Simulation summary

Sn2CGe [P3m1] by rev-vdW-DF2 → volume 21.0 Å³/atom
BaSrZr2O6 [I-42m] by MACE-MPA-0 (machine-learned potential) → volume 14.9 Å³/atom
chalcopyrite copper gallium diselenide, ε_biax = +1.2% in the (001) plane by MACE-MPA-0 (machine-learned potential) → volume 22.9 Å³/atom; vs lab value: unstrained CuGaSe2 (I-42d): volume 21.76 Å³/atom (293 K, diffraction)
In4NPAs2 [R3m], under uniaxial strain of -1.5% in the [0001] direction by GFN1-xTB (tight binding) → volume 24.3 Å³/atom
Ti2VNb6O21 [Cm] by PBE+U → volume 13.9 Å³/atom
TiVO4 [Pmc2_1], ε_biax = +2% in the (001) plane by PBE → volume 16.9 Å³/atom
MnTaP2 [P-3m1] by MACE-MPA-0 (machine-learned potential) → volume 14.0 Å³/atom
Fe2Pt3Ni3 [P4mm] by PET-OMat-S (machine-learned potential) → volume 13.0 Å³/atom
Si7C4Ge3 [Cm], under uniaxial strain of +1.5% in the [001] direction by PET-OMAD-S (machine-learned potential) → volume 14.1 Å³/atom
CsCl-type RuNb by PBE → volume 16.0 Å³/atom; vs lab value: volume 16.14 Å³/atom (diffraction)
TiCoIrAl [Pmmm], ε_biax = -1% in the (010) plane by SevenNet-l3i5 (machine-learned potential) → volume 13.4 Å³/atom
L10 NiFe, ε_biax = -1% in the (001) plane by r2SCAN → volume 11.0 Å³/atom; vs lab value: unstrained NiFe (P4/mmm): volume 11.49 Å³/atom (diffraction)
NbRh [P4/mmm] by PBE → volume 15.9 Å³/atom; vs lab value: volume 15.38 Å³/atom (diffraction)
GeSc2Te4 [R3m] by r2SCAN+rVV10 → volume 29.4 Å³/atom
AgIn [P-6m2], ε_biax = +2% in the (11-20) plane by MACE-MPA-0 (machine-learned potential) → volume 21.5 Å³/atom
zirconium germanate (ZrGeO4) [Cmmm] by rigid-ion Morse (force field) → volume 11.1 Å³/atom; vs lab value: ZrGeO4 (I41/a): volume 10.41 Å³/atom (diffraction)